TlGaCl2F4 in C2/m; r2SCAN+D3(BJ)-ATM; calculated Eg^dir: 1.768 eV
SiC in Imm2; r2SCAN (remark: without LO-TO splitting); highest optical phonon frequency at Γ: 885 cm⁻¹; vs expt.: SiC (3-layer polytype, F-43m): highest zone-centre phonon = 795 cm⁻¹ (Raman)
KTaSe₂ in P6̄m2; PBE0-1/3; calculated Eg^dir: 2.251 eV
In₂HfO₅ in Cmcm; PBEsol; static dielectric constant κ: 13
ordered Cs₁.₅K₀.₅Pb₂O₃ in R3; LDA; calculated E_gap: 1.6 eV
ZnGePAs in Cc; LDA; enthalpy of formation: -0.2 eV per atom
C₂H₃AgClN in P2₁/m, at a pressure of 4.5 GPa; HSE06+D3(BJ) (remark: without LO-TO splitting); highest optical phonon frequency at Γ: 3173 cm⁻¹
wurtzite-stannite copper zinc silicon sulfide, under biaxial strain of -1.5% in the (001) plane; r2SCAN; frequency of the lowest Γ-point optical mode (negative values denote imaginary frequencies): 65.92 cm⁻¹; direction-averaged optical dielectric constant: 6.756; long-wavelength index of refraction (isotropic average): 2.599
Fe₃GaZn₂ in P6/mmm; HSE06 (remark: not the ground state); electronic density of states near the Fermi level (within about 0.4 eV): 0.409 states/eV per atom; maximum site-projected spin moment: 2.931 μ_B
Mn₆GaSn₂Si₃ in Cmmm, at a pressure of 16 GPa; PBEsol; electronic density of states near the Fermi level (within about 0.4 eV): 1.009 states/eV per atom; spin polarization around the Fermi energy: -27.37 %; maximum site-projected spin moment: 1.292 μ_B
Rb₂KCl₃ in P3̄m1; PET-MAD-S 1.6 (machine-learned potential); enthalpy of formation: -2.2 eV per atom
TiW2MoS2Se6 in Pmm2; LDA; electronic density of states near the Fermi level (within about 0.4 eV): 0.370 states/eV per atom
RbLiWO4 in I-4; PBEsol; polycrystalline shear modulus in the Voigt-Reuss-Hill approximation: 10.79 GPa; Young's modulus (Voigt–Reuss–Hill average): 27.62 GPa; single-crystal elastic constant C11: 49.55 GPa; single-crystal elastic constant C12: 13.41 GPa; single-crystal elastic constant C13: 13.04 GPa
ordered Hf₄GaSi₀.₅Ge₀.₅ in P422; r2SCAN; electronic density of states near the Fermi level (within about 0.4 eV): 0.698 states/eV per atom; maximum phonon frequency at Γ (simulation cell): 316.7 cm⁻¹; alloy formation enthalpy from the I422 parent compounds Hf₄GaSi and Hf₄GaGe: -1.149 meV atom⁻¹
PdCu₅ in Cmmm; WC; electronic density of states near the Fermi level (within about 0.2 eV): 0.318 states/eV per atom
Al3InSe4 in Pm-3m, +0.8% uniaxial strain along [110]; r2SCAN (remark: doubtful); electronic density of states near the Fermi level (within about 0.2 eV): 0.466 states/eV per atom
PbGe₂Si₃N₈ in R3̄m; LDA (remark: without LO-TO splitting); highest optical phonon frequency at Γ: 853 cm⁻¹
RbMg₄P₃ in P4/mmm; r2SCAN; volume per atom: 24 Å³/atom
Hf₃Mo₂WN₆ in R32; PET-MAD-S 1.6 (machine-learned potential); enthalpy of formation: -1.0 eV per atom
Cd₃Se₂S in Cmc2₁; PBEsol; volume per atom: 27 Å³/atom
CuNCO in Cmcm; r2SCAN+D3(BJ); effective mass of electrons: 0.58 m₀
Ba₂N₂Te in C2/m; PBEsol; volume per atom: 27 Å³/atom
Eu₂O₂Se in P3̄m1, [112̄0] axis strained uniaxially by -1%; SevenNet-l3i5 (machine-learned potential) (remark: without LO-TO splitting); highest optical phonon frequency at Γ: 366 cm⁻¹
Hf₂N₂Se in Immm; MACE-MPA-0 (machine-learned potential) (remark: without LO-TO splitting); highest optical phonon frequency at Γ: 515 cm⁻¹